Simulation summary

| Crystal | Symmetry | Functional | Volume per atom [Å³ per atom] | experiment |
|---|---|---|---|---|
| N₅Sc₂Zr₃ | I4/mmm, #139 | r²SCAN | 11.8 | - |
| InNTi₂ MAX phase | - | r²SCAN | 14.3 | - |
| Cu₃GaNi₉V₃ | P2₁/m, #11 | r²SCAN | 11.2 | - |
| Br₄CsH₄PZn | P2₁/c, #14 | r²SCAN | 24.5 | - |
| H₃PrSe₁₀Th₅ | P2₁/m, #11 | r²SCAN | 23.2 | - |
| BNiRh₂Sc | P4/mmm, #123 | r²SCAN | 13.0 | - |
| thallium antimony sulfide | R3̄, #148 | r²SCAN | 28.9 | TlSbS2 (P-1): volume = 26.66 Å³/atom (diffraction) |
| AlScY | I4/mmm, #139 | r²SCAN | 25.5 | - |
| BaNiC2 | I-4m2 | GGA-PBEsol | 20.2 | - |
| IrSn₂Te | P3̄m1, #164 | r²SCAN+rVV10 | 24.9 | - |
| Bi₁₅O₂₄Y | Pm, #6 | r²SCAN+rVV10 | 16.5 | - |
| Li₂RbTe | R3m, #160 | r²SCAN+rVV10 | 32.2 | - |